We ran r2SCAN on tetragonal HfMg (P4/nmm, no. 129) and found that its volume per atom is 22.5 Å^3/atom. We ran r2SCAN on orthorhombic CNZr$_{4}$ (Cmmm, no. 65) (remark: without LO-TO splitting) and found that its highest phonon wavenumber at q = 0 (without LO–TO splitting) is 589 cm^-1. We ran PET-MAD-S 1.6 (machine-learned potential) on tetragonal AsHfP (P4/nmm, no. 129) and found that its enthalpy of formation is -0.91 eV atom⁻¹. We ran PBEsol on cubic O$_{2}$W (Fm-3m, no. 225) and found that its DOS near E$_{F}$ (about ±0.2 eV) is 1.419 states/eV per atom and its mean Fermi velocity ⟨v$_{F}$⟩ is 2.094 10⁵ m/s. When orthorhombic CN$_{2}$Ti$_{2}$V (Imm2, no. 44) is calculated with PET-OMAD-S (machine-learned potential), the isotropic shear modulus μ (Hill approximation) is 168.7 GPa, the Hill-averaged Young's modulus is 419.5 GPa, the ν$_{H}$ is 0.243, the longitudinal sound speed in the polycrystalline material is 9.395 km s⁻¹, the aggregate shear-wave velocity V$_{S}$ is 5.471 km s⁻¹ and the Θ$_{D}$ (elastic) is 863.3 K. When BaSrBi10 (C2/m) (+2.25% shear strain between [010] and [100]) is calculated with PET-OMat-S (machine-learned potential) (remark: doubtful: it relaxed to a cell whose proportions differ from the given one's by over 8%), the wavenumber of the lowest-lying optical phonon at the Brillouin zone centre (negative if imaginary) is 17.12 cm^-1. When SrPbF6 (R-3m) is calculated with r2SCAN (remark: doubtful), the m$_{h}$* (harmonic average over directions) is 2.836 m_e. We ran r2SCAN on monoclinic NbPt$_{3}$Ru$_{6}$Ta$_{2}$ (C2/m, no. 12) and found that its enthalpy of formation is -0.48 eV atom⁻¹. When tetragonal CoLuSi (P4/nmm, no. 129) is calculated with PBEsol+SOC, the DOS near E$_{F}$ (about ±0.2 eV) is 0.774 states/eV per atom. We ran mBEEF on Sr2Co3O5 (Immm) (remark: doubtful: it includes the strain energy of another functional's geometry) and found that its enthalpy of formation is -1.78 eV atom⁻¹. When cubic Cl$_{6}$CsIrNaRb (F-43m, no. 216) is calculated with HSE06 (remark: doubtful: it includes the strain energy of another functional's geometry), the mixing energy relative to Rb$_{2}$NaIrCl$_{6}$ and Cs$_{2}$NaIrCl$_{6}$ in the Fm-3m structure is 1.118 meV atom⁻¹. Measurements on Mg0.5Zn0.5O (alloy) find a band gap of 4.5 eV (film, metastable solid solution). We ran HSE06 on trigonal ordered Mg$_{0.5}$Zn$_{0.5}$O (P3m1, no. 156) (3 + 3 superlattice) and found that its computed E$_{g}$ is 3.16 eV. We ran HSE06 on tetragonal ordered AlAs$_{0.5}$Sb$_{0.5}$ (I-42d, no. 122) and found that its volume per atom is 25.9 Å^3/atom. When orthorhombic Bi$_{2}$O$_{7}$Sr$_{2}$ (Imma, no. 74) is calculated with PBEsol (remark: doubtful), the average high-frequency dielectric constant is 5.753 and the mean long-wavelength refractive index is 2.398. We ran GW (G₀W₀@HSE06) on hexagonal O$_{4}$SiZr (P6$_{3}$mc, no. 186) and found that its computed lowest direct bandgap is 7.436 eV. When In3Ga3SSe5 (Cm) (+1.5% biaxial strain in the (001) plane, other dimensions held) is calculated with r²SCAN+D3(BJ), the computed E$_{g}$ is 1.10 eV. We ran r2SCAN on trigonal Cd$_{5}$MgS$_{2}$Te$_{4}$ (P3m1, no. 156) (at 1.5 GPa) and found that its volume per atom is 30.5 Å^3/atom. When Ta3Ru4Cu (Pmmm) (+1.5% uniaxial strain along [001]) is calculated with HISS+SOC, the DOS near E$_{F}$ (about ±0.2 eV) is 0.085 states/eV per atom, the strain energy E$_{s}$ is 3.295 meV atom⁻¹ and the longitudinal stress in uniaxial tension (+) or compression (−) is 4.803 GPa. We ran PBEsol on ZrSi2CGe2 (Imm2) (remark: without LO-TO splitting) and found that its highest phonon wavenumber at q = 0 (without LO–TO splitting) is 819 cm^-1. Experimentally, Pt (Fm-3m) has a volume of 15.09 Å³/atom (diffraction). We ran GFN1-xTB (tight binding) on Pt (Im-3m) and found that its volume per atom is 17.2 Å^3/atom. We ran MS2 on tetragonal AgAu$_{2}$Ga (I4/mmm, no. 139) and found that its computed E$_{g}$ is 0.00 eV. When hexagonal O$_{2}$RbSc (P6$_{3}$/mmc, no. 194) (+2% uniaxial strain along [1-100], other dimensions held) is calculated with CAM-B3LYP (remark: without LO-TO splitting), the highest phonon wavenumber at q = 0 (without LO–TO splitting) is 612 cm^-1. When cubic Au$_{3}$Cr (Pm-3m, no. 221) is calculated with HSE06, the volume per atom is 17.2 Å^3/atom. We ran PBEsol on Mg2InHf3Ir6 (Immm) (remark: without LO-TO splitting) and found that its highest phonon wavenumber at q = 0 (without LO–TO splitting) is 317 cm^-1. We ran PET-MAD-S 1.6 (machine-learned potential) on CsPb2F5 (I4/mmm) and found that its volume per atom is 19.7 Å^3/atom. We ran PBEsol on rhombohedral GeSc$_{2}$Se (R-3m, no. 166) (+2.25% shear strain between [0001] and [1-100]) and found that its computed E$_{g}$ is 0.00 eV. We ran PBEsol on HfMo2TiN2 (Pm) (on the lattice of HfZr2TiN2) and found that its computed E$_{g}$ is 0.00 eV. Experiment gives SSn (Pnma) a thermal conductivity of 1.23 W/(m K) (polycrystal, 295 K, less the electrons' part, laser flash). We ran PBEsol on alpha-SSn (remark: doubtful: it relaxed to a cell whose proportions differ from the given one's by over 8%) and found that its wavenumber of the lowest-lying optical phonon at the Brillouin zone centre (negative if imaginary) is 37.39 cm^-1, its directionally averaged lattice thermal conductivity κ$_{L}$ at 300 K is 2.008 W/m-K and its average κ$_{L}$ at 300 K (isotopically pure) is 2.040 W/m-K. When monoclinic AgCuGa$_{2}$S$_{3}$Te (Cm, no. 8) is calculated with PET-MAD-S 1.6+D3(BJ) (machine-learned potential), the volume per atom is 21.5 Å^3/atom. When tetragonal Au$_{2}$Mg$_{2}$Y (I4/mmm, no. 139) is calculated with PET-MAD-S 1.6 (machine-learned potential), the enthalpy of formation is -0.67 eV atom⁻¹. When trigonal HfO$_{6}$Sn$_{2}$ (P-31m, no. 162) is calculated with N12, the computed E$_{g}$ is 3.15 eV. When monoclinic Ag$_{2}$HgS$_{3}$SeSn (Cm, no. 8) is calculated with evGW0@r²SCAN, the computed lowest direct bandgap is 0.616 eV.